DFT results

| Crystal | Space group | System | Theory | Remark | Computed band-gap energy [eV] | measured |
|---|---|---|---|---|---|---|
| rhombohedral SrMg2Zn2In2(11-20) surface | R-3m | 4.6 Å thick layer | HSE06 | - | 0.00 | - |
| rhombohedral ordered Hf0.5Ti0.5Ni | R-3m | - | HSEsol | - | 0.00 | - |
| Ta2Co2AlSb | I-42d | (110) surface, 4.1 Å film | r2SCAN+rVV10 | - | 0.00 | - |
| tetragonal Sc5Pd4Zn(110) surface | P4/mmm | 9.2 Å thick layer | r2SCAN | - | 0.00 | - |
| Cs2PdBi2 | Cmcm | - | HSE06 | - | 0.98 | - |
| hexagonal GdPdTl(10-10) surface | P-62m | 20.0 Å thick layer | HSE06 | - | 0.00 | - |
| tetragonal Nb2Ga | I4/mmm | - | WC | - | 0.00 | - |
| tetragonal TiPd3Zn2 | P4/mmm | - | HSE03 | - | 0.00 | - |
| YbFe2Ge2 | I4/mmm | (100) surface, 5.8 Å film | HSE06 | - | 0.00 | bulk YbFe2Ge2 (I4/mmm): band gap = 0 eV (a metal, no gap) |
| V5Au | Cmmm | (100) surface, 4.4 Å film | HISS | - | 0.00 | - |
| cubic Y6Ga2O | Fm-3m | - | HSE06 | - | 0.00 | - |
| tetragonal RhPd3(100) surface | I4/mmm | 7.7 Å thick layer | r2SCAN | - | 0.00 | - |
| tetragonal Mg2LaZn4(100) surface | I4/mmm | 10.4 Å thick layer | optB88-vdW | - | 0.00 | - |
| orthorhombic CsO(110) surface | Cmce | 8.0 Å thick layer | HSE06 | - | 1.92 | - |
| LaSc2Rh9 | C2/m | (100) surface, 4.2 Å film | HSE06 | - | 0.00 | - |
| Mg2PdSn2 | I41/amd | - | r2SCAN+rVV10 | - | 0.00 | - |
| trigonal CsGeSbBr6(11-20) surface | P312 | 10.8 Å thick layer | HSE06 | - | 3.16 | - |
| monoclinic Hf3VSe6Te2 | Pm | - | HSE06+D3(BJ) | - | 0.00 | - |
| rhombohedral Hf2ZnN(11-20) surface | R-3m | 8.0 Å thick layer | HSE06 | - | 0.00 | - |
| trigonal UCu2P2(11-20) surface | P-3m1 | 3.8 Å thick layer | HSE06 | doubtful | 0.70 | - |
| In5NP4 | R3m | (11-20) surface, 6.1 Å film | PBEsol | - | 0.67 | - |
| monoclinic SrAgBiSe3(010) surface | P2_1/m | 6.3 Å thick layer | PBEsol | - | 0.91 | - |
| trigonal Sb2Se3 | P-3m1 | - | HSE06+D3 | - | 0.59 | Sb2Se3 (orthorhombic, Pnma): band gap = 1.2 eV |
| rhombohedral Mg3Zr2(0001) surface | R-3m | 12.9 Å thick layer | r2SCAN | - | 0.00 | - |
| monoclinic V3PtN(100) surface | C2/m | 8.8 Å thick layer | HSE03 | - | 0.00 | - |
| monoclinic LaZnGa3(001) surface | P2_1/m | 5.7 Å thick layer | HISS | - | 0.00 | - |
| orthorhombic Y3RhPd2InSn2(110) surface | Amm2 | 5.3 Å thick layer | r2SCAN+SOC | - | 0.00 | - |
| monoclinic Zn4STe2Se | Pm | - | LC-ωPBE | - | 6.18 | - |
| ordered Cd0.5Zn0.5S | - | thin (110)-oriented layer, approximately 10 Å in thickness, {21-30}-oriented in the parent hexagonal frame, tellurium in place of the outermost sulfur | HISS | - | 2.56 | - |
| hexagonal TiC | P6_3/mmc | - | PBEsol | - | 0.00 | - |
| HfTe | - | (11-20) film, about 7 Å thick | HSE06 | - | 0.25 | - |
| Ta3W | - | thin (110)-oriented layer, around 9 angstroms thick, outermost tungsten swapped out for rhenium | LDA | - | 0.00 | - |